Simulation summary

When SiPb (I-4m2) is calculated with PBE, the ΔEf is 0.57 eV per atom. When YPt2AlP (P4/nmm) is calculated with PBEsol, the ΔEf is -1.04 eV per atom. We ran PBEsol on Hg2Mn3O8 (C2/m) and found that its ΔEf is -1.33 eV per atom. When CsCd4As3 (R-3m) is calculated with LDA (remark: doubtful: it includes the strain energy of another functional's geometry), the ΔEf is -0.20 eV per atom. We ran r2SCAN+D4 on AsSbSe3 (Pnma) and found that its ΔEf is -0.19 eV per atom. We ran PBE on Ge7Si3 (Imm2) (remark: doubtful: it includes the strain energy of another functional's geometry) and found that its ΔEf is 0.02 eV per atom. We ran r²SCAN on WCo3GeSi3 (R3) (remark: doubtful: it includes the strain energy of another functional's geometry) and found that its ΔEf is -0.16 eV per atom. We ran LDA on SnGeS2 (Pmc21) and found that its ΔEf is -0.44 eV per atom. When NbZr2SiO8 (P-4m2) is calculated with PBE, the ΔEf is -2.69 eV per atom. When Si3C2Ge (P6_3mc) is calculated with PET-OMat-S (machine-learned potential), the ΔEf is 0.19 eV per atom. We ran r²SCAN on D023 HfAl3 (I4/mmm) and found that its ΔEf is -0.44 eV per atom. In the lab, it shows a formation enthalpy of -148 kJ/mol (give or take 0.021, at 300 K, by direct drop calorimetry). When WTiO4 (Cmmm) is calculated with PBEsol, the ΔEf is -2.52 eV per atom. When SnC (P3m1) is calculated with PBEsol, the ΔEf is 0.75 eV per atom. When PbZnTe2 (P3m1) is calculated with rev-vdW-DF2, the ΔEf is -0.27 eV per atom. We ran SevenNet-l3i5 (machine-learned potential) on Y4SbO4Cl (C2/m) and found that its ΔEf is -2.90 eV per atom. We ran r²SCAN on SrMgI4 (R-3m) (remark: doubtful: it includes the strain energy of another functional's geometry) and found that its ΔEf is -1.49 eV per atom.